Calculated properties

Task: estimate the optB86b-vdW result for ordered In₀.₂₅Ga₀.₇₅Se (space group No. 156) (+1.2% uniaxial strain along [11-20]).
Answer: calculated band gap 0.38 eV

Task: estimate the GLLB-SC result for MgCdTe2 (space group R3m) (-3% biaxial strain in the (0001) plane, other dimensions held).
Answer: calculated band gap 2.62 eV

Task: estimate the DFT-PBEsol result for anhydrite (CaSO₄) (space group No. 63) (-0.5% biaxial strain in the (100) plane).
Answer: energy relative to the unstrained cell 0.554 meV/atom and mean in-plane stress, positive in tension -0.908 GPa

Q: What does HSE06@PBE give for Cs3AgO (space group P63/mmc) (-3% biaxial strain in the (10-10) plane)?
A: The calculated smallest direct gap is 2.567 eV.

Q: What does DFT-r2SCAN give for Ge2Si5C5 (space group Cm) (at 1.5 GPa) (remark: doubtful)?
A: The density of states within about 0.4 eV of the Fermi level is 0.104 states/eV per atom.

Task: estimate the DFT-PBE result for Tl2LiInCl6 (space group P-3m1) (+2% uniaxial strain along [0001], other dimensions held).
Answer: energy relative to the unstrained cell 0.647 meV/atom and uniaxial stress, positive in tension 0.476 GPa

Task: estimate the DFT-r2SCAN result for C3 Nb1 Ta1 Ti1 (space group No. 107) (-1% uniaxial strain along [110]).
Answer: lattice constant a 3.124 Å, lattice constant c 13.30 Å, density 9.152 g/cm³, mean distance to the nearest neighbour 2.178 Å, shortest distance from C to its first shell of neighbours 2.162 Å and longest distance from C to its first shell of neighbours 2.303 Å

Task: estimate the DFT-HSE06 result for ordered RuGe₀.₇₅Si₀.₂₅ (space group No. 146) (remark: doubtful: the step to a band edge, which was taken from another method's bands, may not hold here).
Answer: calculated band gap 0.64 eV

Task: estimate the PBE+D3(BJ) result for Bi1 Hg1 O2 (space group No. 12).
Answer: calculated band gap 1.13 eV

Task: estimate the DFT-r2SCAN result for Hf1 O7 Sr3 Ti1 (space group No. 107) (+1% biaxial strain in the (110) plane).
Answer: lattice constant a 4.025 Å, lattice constant c 20.78 Å, density 5.932 g/cm³, mean distance to the nearest neighbour 2.145 Å, shortest distance from Hf to its first shell of neighbours 2.013 Å and longest distance from Hf to its first shell of neighbours 2.111 Å

Task: estimate the PET-MAD-S 1.6 (machine-learned potential) result for Al6 Ta1 W1 (space group No. 12).
Answer: volume 15.2 Å³/atom

Task: estimate the DFT-r2SCAN result for ordered Hf₀.₅Ti₀.₅Si (space group No. 26) (+1.2% uniaxial strain along [100]).
Answer: density of states within about 0.2 eV of the Fermi level 0.237 states/eV per atom

Task: estimate the MACE-MPA-0+D3(BJ) (machine-learned potential) result for 4H-ZnS (space group No. 186) (+1.6% biaxial strain in the (0001) plane, other dimensions held).
Answer: energy relative to the unstrained cell 5.659 meV/atom and mean in-plane stress, positive in tension 2.787 GPa

Task: estimate the revPBE+D3(BJ) result for beta-cristobalite-type GeO2 (space group I-42d).
Answer: volume 15.5 Å³/atom
As measured, GeO2 (P42/mnm) has a volume of 9.26 Å³/atom (diffraction).

Task: estimate the DFT-PBE result for Ca1 O6 Ru2 Sr1 (space group No. 123) (at 12 GPa).
Answer: spin polarisation near the Fermi level 5.70 %

Task: estimate the DFT-r2SCAN result for Co1 O6 Re1 Sr2 (space group No. 87) (remark: not the ground state; doubtful).
Answer: calculated band gap 0.00 eV